Calculated properties

Formula	Space group	Case	experiment	Functional	Remark	Result
h-ditungsten trinitride	-	-	-	vdW-DF3-opt2	-	D(E) averaged from about 0.2 eV below to about 0.2 eV above E$_{F}$ 0.407 states/eV per atom
Ga$_{2}$PdY (010)	#63	film thickness 10.0 Å	-	hybrid DFT (HSE06)	-	vacuum work function 3.30 eV
Ir$_{2}$Na$_{2}$Rb$_{3}$KBr$_{12}$	#8	-	-	hybrid DFT (HSE06)	-	calculated E$_{g}$ 3.19 eV
ZnHgBeTe$_{3}$	#44	-	-	hybrid DFT (HSE06)	-	cell volume per atom 28.6 Å3/atom
Al$_{4}$RhRu$_{3}$	#139	neutral aluminum antisite on the ruthenium site (site 1 of 2), supercell of 40 atoms	-	HISS	-	D(E) averaged from about 0.4 eV below to about 0.4 eV above E$_{F}$ 0.270 states/eV per atom
Ga$_{4}$InAs$_{5}$ (010)	#8	film thickness 4.1 Å	Ga0.8In0.2As (alloy, F-43m): band gap = 1.13 eV (film, 300 K, direct; epitaxial single crystal on (100) GaAs, n = 1e17-1e18 cm-3, electroreflectance)	HSE12s	-	calculated E$_{g}$ 2.23 eV
Au$_{2}$Nb$_{3}$ (110)	#139	film thickness 7.2 Å	-	HISS	-	vacuum work function 4.71 eV
Rb$_{2}$PoBr$_{6}$ (111)	#225	film thickness 6.2 Å	-	DFT-PBEsol	-	valence band maximum below the vacuum level 6.43 eV
Rh$_{3}$Zr$_{2}$Si	#166	neutral nitrogen at an interstitial site, 24-atom host supercell, chemical potentials taken from the elemental phases	-	DFT-PBEsol	-	E$_{f}$ -0.04 eV
BaMgF4	Cmcm	-	BaMgF4 (Cmc21): optical gap = 9.5 eV (absorption onset from transmission and excitation spectra)	DFT (LDA)	-	calculated minimum direct band gap 6.763 eV
LiAlO$_{2}$ (lithium aluminum oxide)	#141	(110) slab, film thickness 8.2 Å	-	PBEsol+D3(BJ)	-	valence band maximum below the vacuum level 5.87 eV
CaV2O6	C2/m	-	-	DFT-PBEsol	-	cell volume per atom 14.5 Å3/atom
stannite copper cadmium germanium selenide	#121	-	-	hybrid DFT (HSE06)	-	calculated highest occupied to lowest unoccupied eigenvalue gap 0.848 eV
Zr$_{5}$S$_{2}$ (001)	#15	film thickness 12.7 Å	-	r2SCAN+SOC	doubtful: it includes the strain energy of another functional's geometry	specific surface energy 1.68 J m-2
Ag$_{3}$CrSe$_{4}$	#215	-	-	PET-OMat-S (machine-learned potential)	-	polycrystalline shear modulus in the Voigt-Reuss-Hill approximation 6.22 GPa; Young's modulus (Voigt–Reuss–Hill average) 16.84 GPa; elastic modulus C$_{11}$ 31.73 GPa; elastic modulus C$_{12}$ 13.03 GPa; elastic modulus C$_{44}$ 4.70 GPa; Voigt-Reuss-Hill Poisson ratio ν$_{VRH}$ 0.354
ZrMgNa$_{2}$Se$_{4}$	#10	neutral magnesium interstitial, 32-atom host supercell, chemical potentials taken from the elemental phases	-	DFT-PBEsol	-	E$_{f}$ 0.71 eV
MoBaSbO$_{6}$	#149	neutral antimony interstitial, supercell of 27 atoms	-	PBEsol+DMFT	-	maximum long-time d-shell magnetic moment in the paramagnetic phase 0.925 μB; largest instantaneous d-electron local moment 1.802 μB
SnSe (tin monoselenide)	#139	bromine dopant on a selenium site, substitution level 1/18	-	DFT-PBEsol	-	substitution energy E$_{sub}$ -0.21 eV
W$_{8}$Nb$_{2}$Ta	#12	-	-	SOGGA	-	D(E) averaged from about 0.4 eV below to about 0.4 eV above E$_{F}$ 0.438 states/eV per atom
TiZr$_{2}$Pb$_{3}$O$_{9}$	#8	silver dopant on a lead site (7-fold site), substitution level 1/9	-	SCAN+rVV10	doubtful: it includes the strain energy of another functional's geometry	substitution energy E$_{sub}$ 3.39 eV
CdPb$_{4}$S$_{5}$	#79	-	-	PET-OMat-S (machine-learned potential)	-	polycrystalline shear modulus in the Voigt-Reuss-Hill approximation 20.46 GPa; Young's modulus (Voigt–Reuss–Hill average) 53.49 GPa; elastic modulus C$_{11}$ 92.02 GPa; elastic modulus C$_{12}$ 46.72 GPa; elastic modulus C$_{13}$ 18.05 GPa; elastic modulus C$_{33}$ 75.22 GPa
NiRu$_{2}$Y$_{3}$	#123	-	-	HISS	-	cell volume per atom 19.3 Å3/atom
TlNdSe$_{2}$ (11$\bar{2}$0)	#166	film thickness 4.2 Å	-	DFT-PBEsol	not the ground state	specific surface energy 0.50 J m-2
In$_{4}$Cu$_{3}$Ni$_{5}$	#10	neutral missing copper atom (next to 2 Cu, 4 In and 6 Ni), 24-atom host supercell, chemical potentials taken from the elemental phases	-	r2SCAN+SOC	-	E$_{f}$ 0.95 eV
Al$_{11}$Cu$_{5}$	#99	cadmium dopant on an aluminum site (site 7 of 7), dopant: Cd, 9.09%	-	DFT (r2SCAN)	-	lattice parameter along the a axis 3.903 Å; unit cell dimension c 15.46 Å; ⟨d⟩ from the doped site to its 12 NNs 2.832 Å; ΔV/V (per-atom volumes) 2.443 %
Sc$_{5}$CSe$_{4}$	#87	bromine dopant on a selenium site, substitution level 1/12	-	DFT (r2SCAN)	-	lattice parameter along the a axis 8.488 Å; unit cell dimension c 5.311 Å; ⟨d⟩ from the doped site to its 6 NNs 2.869 Å; ΔV/V (per-atom volumes) 0.546 %
Sn$_{2}$Pb$_{3}$S$_{4}$Se (100)	#107	film thickness 8.3 Å	-	optB88-vdW	doubtful: the cells may differ in a second way, such as a distortion that only some of them made, so their differences needn't come from the stated change	CBM depth below vacuum 3.47 eV
Ag$_{2}$TeSO$_{6}$	#8	-	-	r2SCAN+D3(BJ)	doubtful: the cell and its end members may not have kept one structure	mixing enthalpy with respect to C2/m AgSO$_{3}$ and C2/m AgTeO$_{3}$ 12.69 meV/atom
Ga$_{3}$Pt$_{4}$Ba$_{2}$Sb	#21	strontium dopant on a barium site, substitution level 1/6	-	hybrid DFT (HSE06)	-	substitution energy E$_{sub}$ -0.09 eV
Fe$_{3}$RuTi$_{4}$ (110)	#123	film thickness 10.4 Å	-	mBEEF	-	calculated E$_{g}$ 0.00 eV
NbTi$_{4}$ZrN$_{6}$	#156	neutral zirconium antisite on the niobium site, 48-atom host supercell, chemical potentials taken from the elemental phases	-	vdW-DF2	doubtful: it includes the strain energy of another functional's geometry	E$_{f}$ -1.13 eV
Y$_{6}$SiTe$_{3}$S$_{2}$ (010)	#12	film thickness 12.2 Å	-	r2SCAN+SOC	-	D(E) averaged from about 0.2 eV below to about 0.2 eV above E$_{F}$ 0.501 states/eV per atom